Simulation summary

Calculations on Al2GaSb3 in Immm, orthorhombic with HSE06 yield a formation energy of 0.03 eV/atom.
Calculations on Cu2MgSiSeSTe2 in Cm with HSE12+SOC yield a conduction-band effective mass of 0.23 m0.
With PBEsol, we obtain for Cu6Sc3InMg2 in Immm, orthorhombic a calculated bandgap of 0.00 eV.
Calculations on GaMn2Ti in Fm-3m, cubic (under biaxial strain of +2.4% in the (001) plane) with PBEsol+DMFT yield a maximum long-time d-shell magnetic moment in the paramagnetic phase of 2.159 μB and a highest instantaneous on-site magnetic moment of the d electrons of 2.814 μB.
With rVV10, we obtain for Mg2H2O3 in P-3m1, trigonal (-3% [11-20] uniaxial strain) a lowest optical-branch frequency at the BZ center (negative for an imaginary mode) of 139.5 1/cm.
With PBEsol, we obtain for InZnLa4 in P4/mmm, tetragonal a bulk modulus K of 36 GPa.
Calculations on open-framework Si (Si24) in Cmcm, orthorhombic (+0.8% [010] uniaxial strain) with HSE06 yield a calculated min. direct gap of 1.126 eV, an energy relative to the unstrained structure of 0.827 meV per atom and an applied uniaxial stress (σ > 0 for tension) of 1.527 GPa. Experimentally, unstrained Si (Cmcm) has a smallest direct gap of 1.39 eV (powder, optical absorption edge).
With r2SCAN, we obtain for Y3InO6 in R3 a conduction-band effective mass of 0.46 m0.